Computed values

DFT-PBEsol predicts that TiVO₄ (space group No. 109) has a bulk modulus of 217 GPa.

DFT-PBEsol predicts that Pd₃InSn₂ (space group No. 63) has a bulk modulus of 118 GPa.

DFT (LDA) gives Zr₃InC (space group No. 221) a bulk modulus of 151 GPa.

DFT-PBEsol gives Mg₅Rh₆Cu (space group No. 71) a bulk modulus of 138 GPa.

DFT-PBEsol predicts that K₃InF₄ (space group No. 160) has a bulk modulus of 28 GPa.

PBEsol+D3(BJ) gives ZrGe₃ (space group No. 63) a bulk modulus of 121 GPa.

DFT-r2SCAN predicts that Ag₇AuAl₂Sb (space group No. 8) has a bulk modulus of 96 GPa.

DFT-PBEsol predicts that Fe2Sb3 (space group R-3c) has a bulk modulus of 118 GPa.

PET-OMat-S (machine-learned potential) predicts that VCoNi2Si5 (space group Imm2) has a bulk modulus of 154 GPa.

DFT-r2SCAN gives Pd₅PtAl₂ (space group No. 139) a bulk modulus of 194 GPa.

MACE-MPA-0 (machine-learned potential) predicts that Mn₄Co₈Zn₃In (space group No. 221) has a bulk modulus of 153 GPa.

PET-OMat-S (machine-learned potential) gives WRu₁₂ (space group No. 204) a bulk modulus of 273 GPa.

PET-OMAD-S (machine-learned potential) predicts that BaAuGa (space group P213) has a bulk modulus of 49 GPa.

DFT-PBEsol predicts that TaAsO₅ (space group No. 85) has a bulk modulus of 70 GPa.

DFT-PBEsol gives Zr₆C₃N₂ (space group No. 12) a bulk modulus of 209 GPa.

DFT-PBEsol predicts that LaAgZn2 (space group Pnma) has a bulk modulus of 73 GPa.

PET-OMat-S (machine-learned potential) gives LaNiAl₄Ge₂ (space group No. 166) a bulk modulus of 78 GPa.

PET-OMAD-S (machine-learned potential) gives ordered CuCNSe₀.₂₅S₀.₇₅ (space group No. 8) a bulk modulus of 51 GPa.

MACE-MPA-0 (machine-learned potential) predicts that RhCo₄Pt₃ (space group No. 12) has a bulk modulus of 228 GPa.

DFT-PBEsol predicts that ordered LiBa₀.₅Ca₀.₅P (space group No. 164) has a bulk modulus of 48 GPa.

DFT-PBEsol gives La₈P₄S₃ (space group No. 12) a bulk modulus of 73 GPa.

SevenNet-l3i5+D3(BJ) (machine-learned potential) predicts that ordered Sc₂Te₂.₅Se₀.₅ (space group No. 5) has a bulk modulus of 53 GPa.

PET-OMat-S (machine-learned potential) predicts that Cs₂CuNbS₄ (space group No. 70) has a bulk modulus of 16 GPa.

DFT (LDA) predicts that cubic CaGeO₃ perovskite has a bulk modulus of 209 GPa. When CaGeO3 (orthorhombic perovskite, Pnma) is measured, the bulk modulus is 194 GPa (single crystal, high-pressure single-crystal X-ray diffraction).